Simulation summary

According to r²SCAN+rVV10, ordered InSe0.5S0.5 (space group R3m) (pressurized to 2 GPa) has a calculated energy band gap of 1.0 eV. At the HSE06@PBE level, Ge3N8Si2Sn (space group Pm) (+1.5% shear, axes [001] and [010]) shows a calculated energy band gap of 3.4 eV. At the PBE+D3(BJ) level, wurtzite GaN (space group P63mc) shows a mean atomic volume of 12 Å^3/atom. In the lab, it shows a volume of 11.52 Å³/atom (diffraction). At the LDA level, Ga2TaNbN4 (space group P3m1) (P3m1 order with 10% unlike pairs) (remark: doubtful: it includes the strain energy of another functional's geometry) shows an E_form of -1.0 eV atom⁻¹. At the LDA level, HfTaTe4 (space group P2/m) (remark: doubtful: it includes the strain energy of another functional's geometry) shows an E_form of -0.5 eV atom⁻¹. At the GFN1-xTB (tight binding) level, GeN8Si4Sn (space group Pm) ((001) biaxial strain, ε = +3%) shows a mean atomic volume of 12 Å^3/atom. According to PBEsol+D3(BJ)+SOC, Al2AsSb (space group P-4m2) has an E_form of -0.2 eV atom⁻¹. At the PBE level, Ba2AlNbSe6 (space group P4/mmm) shows a mean atomic volume of 27 Å^3/atom.